{"compound": "Al6N2P3As", "space_group": "P3m1", "system": "+1% biaxial strain in the (0001) plane", "method": "r²SCAN", "length of lattice vector a [Å]": 3.673, "lattice parameter c [Å]": 17.89, "crystallographic density Dx [g/cm³]": 2.842, "mean NN distance [Å]": 2.141, "minimum first-shell distance around Al [Å]": 1.878, "distance from aluminum to the furthest atom in its first coordination sphere [Å]": 2.443}
{"compound": "RuAgF6", "space_group": "R-3", "system": "+1.2% uniaxial strain along [0001]", "method": "r²SCAN", "largest local spin magnetic moment μ_spin [μB]": 2.104}
{"compound": "Ba2ZnS3", "space_group": "Pnma", "method": "GGA-PBEsol", "cell volume per atom [Å^3/atom]": 25.7, "experiment": "volume = 26.74 Å³/atom (diffraction)"}
{"compound": "OsS2I12", "space_group": "C2/m", "method": "rVV10", "mean distance between the I site and its first-shell neighbors [Å]": 2.648}